Simulation summary

VZn (P4/mmm) by r²SCAN -> net magnetic moment 0.00 μB/atom
Ru3Si7 (Im-3m) by r²SCAN -> net magnetic moment 0.00 μB/atom
C14 HfFe₂ by r²SCAN -> net magnetic moment 1.23 μB/atom; vs lab value: HfFe2 (Fd-3m): saturation moment per atom = 1.12 μB (4.2 K, saturation magnetization)
Er₅BS₄ (I4/m, tetragonal) by r²SCAN (remark: 4f moments left out) -> net magnetic moment 0.00 μB/atom
HfTi₂Sb (Cmcm, orthorhombic) by r²SCAN -> net magnetic moment 0.00 μB/atom
Ta4GaSi (P4/mcc) by r²SCAN -> net magnetic moment 0.00 μB/atom
Ag₂ZnSiSeS₃ (Cm, monoclinic) by r2SCAN+rVV10 -> net magnetic moment 0.00 μB/atom
Li₂Mn₃(BO₃)₃ (P1, triclinic) by r2SCAN+U -> net magnetic moment 0.00 μB/atom
BaY2CoO5 (Immm) by r2SCAN+U -> net magnetic moment 0.00 μB/atom
YCuW₂O₈ (P2/c, monoclinic) by r2SCAN0 -> net magnetic moment 0.00 μB/atom
ZnAlON (Pna2₁, orthorhombic) by r²SCAN -> net magnetic moment 0.00 μB/atom
Hf₃PbO (Cmcm, orthorhombic) by r²SCAN -> net magnetic moment 0.00 μB/atom
FeSi-type RuSi (P213) by r2SCANh -> net magnetic moment 0.00 μB/atom
Cs₂NaHoCl₆ (Fm3̄m, cubic) by r2SCAN+rVV10 (remark: 4f moments left out) -> net magnetic moment 0.00 μB/atom
Y₂N (P3̄m1, trigonal) by vdW-DF-cx -> net magnetic moment 0.00 μB/atom
MoO₂ (Pnma, orthorhombic) by HSE06 -> net magnetic moment 0.00 μB/atom
Sr2Cu5Al5 (Amm2) by r²SCAN -> net magnetic moment 0.00 μB/atom
La₃AlO₆ (Ia3̄, cubic) by HSE06 -> net magnetic moment 0.00 μB/atom
NbVCo (Cmcm, orthorhombic) by r²SCAN (remark: the magnetic order is undecided) -> net magnetic moment 0.00 μB/atom
Li₃Nb₁₂O₃₁ (Pm, monoclinic) by r²SCAN -> net magnetic moment 0.00 μB/atom
YTa₃N₆ (P2₁/m, monoclinic) by r²SCAN -> net magnetic moment 0.00 μB/atom
grattarolaite (Fe₃O₃(PO₄)) by r2SCAN+U -> net magnetic moment 0.00 μB/atom
Hg₈Te₇Se (F4̄3m, cubic) by r2SCAN+rVV10 -> net magnetic moment 0.00 μB/atom
NaMnCl₄ (C2/c, monoclinic) by r2SCAN+rVV10 -> net magnetic moment 0.00 μB/atom
AgP₃S₆ (P2/c, monoclinic) by r²SCAN -> net magnetic moment 0.00 μB/atom
Cu(NH₃)Cl (I2₁3, cubic) by r²SCAN -> net magnetic moment 0.00 μB/atom
PbCu₂CdTe₂S₂ (C2, monoclinic) by r2SCAN+rVV10 -> net magnetic moment 0.00 μB/atom
scheelite-type RbReO₄ by r²SCAN -> net magnetic moment 0.00 μB/atom
Pm5Ag3 (P4/mmm) by r²SCAN (remark: 4f moments left out) -> net magnetic moment 0.00 μB/atom
BaHgO2 (R-3m) by r2SCAN+rVV10 -> net magnetic moment 0.00 μB/atom
Hf₂Se₃S₃ (Pm, monoclinic) by r2SCAN+D4 -> net magnetic moment 0.00 μB/atom
Li₃AlMo₂O₆(AsO₄)₂ (P1̄, triclinic) by r²SCAN -> net magnetic moment 0.00 μB/atom